Formula; Space group; Case; Functional; Result; experimental value
trigonal discandium carbide; P-3m1, #164; at the lattice parameters of Ta2C; GGA-PBE; "DOS within ~0.2 eV of E_F 0.979 states/eV per atom; Fermi-surface average of v_F 1.946 10⁵ m/s"; -
D022 NbAl3; I4/mmm; -; r²SCAN; volume per atom 16 Å³/atom; -
alpha-gallium nitride; -; -; PBE+rVV10L; volume per atom 12 Å³/atom; volume = 11.52 Å³/atom (diffraction)
hexagonal LaGa2; P6/mmm, #191; -; r²SCAN+SOC; heat of formation -0.8 eV atom⁻¹; formation enthalpy = -208 kJ/mol (give or take 0.025, by direct synthesis calorimetry)